Simulation summary

Within DFT (PBE), ordered Ta0.5Nb0.5N (Amm2) (remark: without LO-TO splitting) is found to have a highest phonon wavenumber at q = 0 (without LO–TO splitting) of 576 cm^-1.

Within MACE-MPA-0 (machine-learned potential), ordered Mg1.5Cd0.5PbO4 (R-3m) is found to have a bulk modulus K of 119 GPa.

BiCl3 (bismuth chloride) (Pm-3m) was studied in HSE06@PBE, where its calculated energy band gap equals 1.7 eV.

Within DFT (PBEsol), a (110)-cut slab of ordered Mg0.5Zn0.5O (about 8 Å thick ({100} on the underlying cubic axes), with Hg for the outermost Zn) is found to have an electron work function of 3.5 eV.

Within DFT (PBE), a neutral Se vacancy in AuGaGeSe4 (I-4) (35-atom cell) is found to have a calculated maximum gap around the Fermi energy of 0.593 eV and a calculated HOMO-LUMO energy gap ΔEHL of 0.593 eV.

Within DFT (PBE), a neutral missing scandium atom (VSc) (site 3 of 3) in ordered Sc0.75In0.125Al0.125N (Pmmm) (32-atom cell) (remark: doubtful) is found to have a total magnetization of the cell of 0.910 μ_B.

A germanium atom occupying an antimony lattice site (GeSb) in TiCoSb (titanium cobalt antimonide) (R3m) (under -2% of biaxial strain in the (111) plane (on the ordered crystal's own axes), 1 in 8) was studied in DFT (PBEsol), where its lattice parameter a equals 4.031 Å, its length of lattice vector c equals 10.20 Å, its average nearest-neighbor distance at the 4-coordinate dopant site equals 2.454 Å and its lattice volume change on a per-atom basis equals -0.598 %.

A (001) film of ZnF2 (about 8 Å thick, with Hg for the outermost Zn) was studied in DFT-LDA, where its conduction band minimum below the vacuum level equals 5.0 eV.

Within r2SCAN meta-GGA, β-potassium bismuth sulfide is found to have a volume per atom of 27 Å³ per atom. In the lab, it shows a volume of 27.18 Å³/atom (293 K, diffraction).

Within DFT-LDA, the (010) surface of PdNiGeSi (Pmc21) (17.7 Å film) is found to have an electron work function of 4.6 eV.

Within DFT (PBE), Sn substituting for Nb in B-Nb2O5 (C2/c) (1 in 8) (remark: doubtful: the moment doesn't fit the electron count, so bands are partly filled on this k-mesh) is found to have a total magnetization of the cell of 0.750 μ_B and a largest on-site spin moment of 0.090 μ_B.

Within HSE06@PBE, Ga2AlAs2Sb(100) surface (Pmn21) (8.2 Å film) is found to have an ionization energy of 5.3 eV.

Within optB88-vdW, a phosphorus atom occupying a sulfur lattice site (PS) (site 1 of 3) in NbMoS3Se (P3m1) (1 in 12) (remark: doubtful: the cells may differ in a second way, such as a distortion that only some of them made, so their differences needn't come from the stated change) is found to have a density of states N(E) averaged over approximately EF ± 0.4 eV of 0.435 states/eV per atom.

Within r2SCAN+rVV10, a nanosheet of Sn2GeZnO4 (Pm) (2 layers) (remark: doubtful) is found to have an ionization energy of 4.1 eV.

NbSeTe (P-3m1) was studied in rev-vdW-DF2 (remark: doubtful: it includes the strain energy of another functional's geometry), where its ΔEf equals -0.6 eV atom⁻¹.

Within DFT (PBEsol), an oxygen atom occupying a chlorine lattice site (OCl) in Mg2PCl (P-6m2) (1 in 8) (remark: doubtful) is found to have a total magnetization of the cell of 0.480 μ_B and a largest on-site spin moment of 0.025 μ_B.

Within DFT (PBE), hcp copper(10-10) surface (6.6 Å film) is found to have a density of states N(E) averaged over approximately EF ± 0.2 eV of 0.341 states/eV per atom.

Within DFT (PBEsol), W substituting for Hf (site 1 of 2) in Ti3Hf2C2N3 (R3m) (1 in 8) is found to have a lattice parameter a of 3.092 Å, a length of lattice vector c of 37.58 Å, an average nearest-neighbor distance at the 6-coordinate dopant site of 2.196 Å and a lattice volume change on a per-atom basis of -0.877 %.

Within DFT (PBEsol), the (11-20) surface of AlBP2 (P3m1) (10.5 Å film) is found to have a calculated minimum direct band gap of 0.923 eV.

Al3P2As(100) surface (Pmn21) (7.9 Å film) was studied in RPBE, where its ionization energy equals 5.6 eV.

Within DFT (PBEsol), the (100) surface plane of Au-Cu-Sn compound AuCu2Sn3 (C2/m) (10.9 Å film) is found to have a specific surface energy of 0.8 J/m2.

ordered Ge0.5Sn0.5S0.5Se0.5(11-20) surface (R3m) (4.0 Å film) was studied in DFT (PBEsol), where its specific surface energy equals 0.2 J/m2.

A neutral sulfur antisite on the tin site (SSn) (next to 6 S) in ordered SnS1.75Se0.25 (R3m) (24-atom cell, from the pure elements) was studied in DFT (PBE), where its E_form equals 3.0 eV.

Within PW91, the (100) surface plane of Ag-Cu-Al compound AgCuAl2 (Imm2) (8.7 Å film) is found to have an electron work function of 3.9 eV.